[r2SCAN+U] lanthanum bismuth iron oxide (LaBi₃Fe₄O₁₂) [#146]: maximum on-site magnetic moment = 3.93 μB, volume magnetization μ_0M = 0.00 T, energy of the lowest non-ferromagnetic order relative to the ferromagnetic state = -221 meV per magnetic atom
[r2SCAN+rVV10] barium palladium fluoride (BaPdF₄) [#36]: maximum on-site magnetic moment = 1.30 μB, volume magnetization μ_0M = 0.00 T, energy of the lowest non-ferromagnetic order relative to the ferromagnetic state = -160 meV per magnetic atom
[r2SCAN+U] thallium palladium chromium fluoride (TlPdCrF₆) [#216]: maximum on-site magnetic moment = 2.48 μB, volume magnetization μ_0M = 0.42 T, energy of the lowest non-ferromagnetic order relative to the ferromagnetic state = 21 meV per magnetic atom
[DFT-PBE] double perovskite Ba₂YRuO₆: maximum on-site magnetic moment = 1.45 μB, volume magnetization μ_0M = 0.00 T, energy of the lowest non-ferromagnetic order relative to the ferromagnetic state = -80 meV per magnetic atom [experiment: ordered moment = 2.2 μB (B-site ordered cubic double perovskite, powder, for Ru, neutron diffraction)]
[DFT-r2SCAN] cubic spinel CoV₂O₄: maximum on-site magnetic moment = 2.35 μB, volume magnetization μ_0M = 0.16 T, spin polarization ratio at the Fermi energy (absolute value) = 100 %, energy of the lowest non-ferromagnetic order relative to the ferromagnetic state = -105 meV per magnetic atom [experiment: ordered moment = 3.05 μB (spinel, ferrimagnetic, for Co, 5 K, neutron diffraction), saturation moment per atom = 0.171 μB (spinel, 4 K)]
[r2SCAN+U+rVV10] lithium manganese oxide (LiMnO₂) [#14]: maximum on-site magnetic moment = 3.30 μB, volume magnetization μ_0M = 0.00 T, energy of the lowest non-ferromagnetic order relative to the ferromagnetic state = -25.4 meV per magnetic atom [experiment: LiMnO2 (Pmmn): ordered moment = 3.69 μB (for Mn, 11 K, neutron powder diffraction)]
[DFT-r2SCAN] V7O3 [C2/m]: maximum on-site magnetic moment = 1.69 μB, volume magnetization μ_0M = 0.00 T, spin polarization ratio at the Fermi energy (absolute value) = 0.0 %
[r2SCAN+U] iron titanium oxide (Fe₂TiO₄) [#15]: maximum on-site magnetic moment = 3.40 μB, volume magnetization μ_0M = 0.00 T, energy of the lowest non-ferromagnetic order relative to the ferromagnetic state = -35 meV per magnetic atom [experiment: Fe2TiO4 (phase not stated): ordered moment = 4.2 μB (for Fe, 4.2 K); Fe2TiO4 (spinel, Fd-3m): saturation moment per atom = 0.0514 μB]
[DFT-r2SCAN] rubidium potassium palladium fluoride (RbKPd₂F₆) [#51]: maximum on-site magnetic moment = 1.21 μB, volume magnetization μ_0M = 0.00 T, energy of the lowest non-ferromagnetic order relative to the ferromagnetic state = -377 meV per magnetic atom
[DFT-r2SCAN] sodium ruthenium tantalum oxide (Na₂RuTaO₆) [#14]: maximum on-site magnetic moment = 1.36 μB, volume magnetization μ_0M = 0.00 T, energy of the lowest non-ferromagnetic order relative to the ferromagnetic state = -168 meV per magnetic atom
[r2SCAN+rVV10] thallium manganese oxide (TlMn₃O₆) [#12]: maximum on-site magnetic moment = 3.15 μB, volume magnetization μ_0M = 0.00 T, energy of the lowest non-ferromagnetic order relative to the ferromagnetic state = -46 meV per magnetic atom
[DFT-r2SCAN] CsFe(CO₃)₂ [#147]: maximum on-site magnetic moment = 3.95 μB, volume magnetization μ_0M = 0.00 T, energy of the lowest non-ferromagnetic order relative to the ferromagnetic state = -27.3 meV per magnetic atom
[r2SCAN+rVV10] PbEuS2 [P4/mmm] (remark: the magnetic order is undecided): maximum on-site magnetic moment = 6.80 μB, volume magnetization μ_0M = 0.00 T, spin polarization ratio at the Fermi energy (absolute value) = 0.0 %, energy of the lowest non-ferromagnetic order relative to the ferromagnetic state = -4 meV per magnetic atom
[r2SCAN+U] FeOF [#157]: maximum on-site magnetic moment = 3.89 μB, volume magnetization μ_0M = 0.60 T, energy of the lowest non-ferromagnetic order relative to the ferromagnetic state = -232 meV per magnetic atom [experiment: FeOF (P42/mnm): ordered moment = 4.8 μB (for Fe, 4.2 K)]
[DFT-r2SCAN] Mn2FeBe3 [Cm]: maximum on-site magnetic moment = 3.28 μB, volume magnetization μ_0M = 0.00 T, spin polarization ratio at the Fermi energy (absolute value) = 0.0 %, energy of the lowest non-ferromagnetic order relative to the ferromagnetic state = -43.8 meV per magnetic atom
[DFT-PBE] RbCrCl3 [Pm-3m]: maximum on-site magnetic moment = 3.49 μB, volume magnetization μ_0M = 0.37 T, spin polarization ratio at the Fermi energy (absolute value) = 100 %, energy of the lowest non-ferromagnetic order relative to the ferromagnetic state = 75 meV per magnetic atom
[DFT-PBE] bismuth manganese sulfide (Bi₄MnS₇) [#12]: maximum on-site magnetic moment = 4.11 μB, volume magnetization μ_0M = 0.00 T, energy of the lowest non-ferromagnetic order relative to the ferromagnetic state = -31 meV per magnetic atom
[r2SCAN+U] silver nickel fluoride (Ag₃NiF₆) [#123]: maximum on-site magnetic moment = 1.71 μB, volume magnetization μ_0M = 0.00 T, energy of the lowest non-ferromagnetic order relative to the ferromagnetic state = -76 meV per magnetic atom
[DFT-r2SCAN] CrNiRh intermetallic [#99]: maximum on-site magnetic moment = 2.80 μB, volume magnetization μ_0M = 0.00 T, spin polarization ratio at the Fermi energy (absolute value) = 0.0 %, energy of the lowest non-ferromagnetic order relative to the ferromagnetic state = -261 meV per magnetic atom
[r2SCAN+U] chromium vanadium fluoride (CrVF₆) [#148]: maximum on-site magnetic moment = 2.43 μB, volume magnetization μ_0M = 0.61 T, energy of the lowest non-ferromagnetic order relative to the ferromagnetic state = 2.1 meV per magnetic atom
[r2SCAN+U] LiFeRuO4 [Imma]: maximum on-site magnetic moment = 3.67 μB, volume magnetization μ_0M = 0.48 T, energy of the lowest non-ferromagnetic order relative to the ferromagnetic state = 15.7 meV per magnetic atom
[DFT-r2SCAN] U₂ReIr intermetallic [#25]: maximum on-site magnetic moment = 0.94 μB, volume magnetization μ_0M = 0.01 T, spin polarization ratio at the Fermi energy (absolute value) = 4 %
[DFT-r2SCAN] calcium iron chromium oxide (CaFe₂Cr₃O₈) [#166]: maximum on-site magnetic moment = 3.45 μB, volume magnetization μ_0M = 0.00 T, spin polarization ratio at the Fermi energy (absolute value) = 100 %, energy of the lowest non-ferromagnetic order relative to the ferromagnetic state = -121 meV per magnetic atom
[DFT-r2SCAN] La5NiGa2 [Fmmm]: maximum on-site magnetic moment = 0.16 μB, volume magnetization μ_0M = 0.05 T, spin polarization ratio at the Fermi energy (absolute value) = 13 %, energy of the lowest non-ferromagnetic order relative to the ferromagnetic state = 7 meV per magnetic atom
[DFT-r2SCAN] Co₃Au₅Ga₄ intermetallic [#123]: maximum on-site magnetic moment = 0.92 μB, volume magnetization μ_0M = 0.07 T, spin polarization ratio at the Fermi energy (absolute value) = 3 %, energy of the lowest non-ferromagnetic order relative to the ferromagnetic state = -3 meV per magnetic atom
[DFT-r2SCAN] Zr₂MnGa₃ intermetallic [#194]: maximum on-site magnetic moment = 3.52 μB, volume magnetization μ_0M = 0.00 T, spin polarization ratio at the Fermi energy (absolute value) = 0.0 %, energy of the lowest non-ferromagnetic order relative to the ferromagnetic state = -50 meV per magnetic atom
[DFT-HSE06] cesium chromium fluoride (Cs₂CrF₅) [#123]: maximum on-site magnetic moment = 2.41 μB, volume magnetization μ_0M = 0.00 T, energy of the lowest non-ferromagnetic order relative to the ferromagnetic state = -9 meV per magnetic atom
[r2SCAN+U] Mg2CoMnO4 [P2]: maximum on-site magnetic moment = 4.23 μB, volume magnetization μ_0M = 0.45 T, energy of the lowest non-ferromagnetic order relative to the ferromagnetic state = -48 meV per magnetic atom
[DFT-r2SCAN] lithium manganese iron oxide (Li₃Mn₂Fe₃O₈) [#7]: maximum on-site magnetic moment = 3.83 μB, volume magnetization μ_0M = 0.32 T, energy of the lowest non-ferromagnetic order relative to the ferromagnetic state = -347 meV per magnetic atom
[r2SCAN+U+rVV10] Fe3Cl7 [P1]: maximum on-site magnetic moment = 4.01 μB, volume magnetization μ_0M = 0.00 T, energy of the lowest non-ferromagnetic order relative to the ferromagnetic state = -2 meV per magnetic atom
[DFT-PBE] KMnF4 [P-1]: maximum on-site magnetic moment = 3.12 μB, volume magnetization μ_0M = 0.44 T, energy of the lowest non-ferromagnetic order relative to the ferromagnetic state = 8 meV per magnetic atom [experiment: KMnF4 (P21/c): ordered moment = 3.06 μB (for Mn, low temperature, neutron diffraction)]
[r2SCAN+D4] molybdenum iodide (MoI₃) [#59]: maximum on-site magnetic moment = 2.07 μB, volume magnetization μ_0M = 0.00 T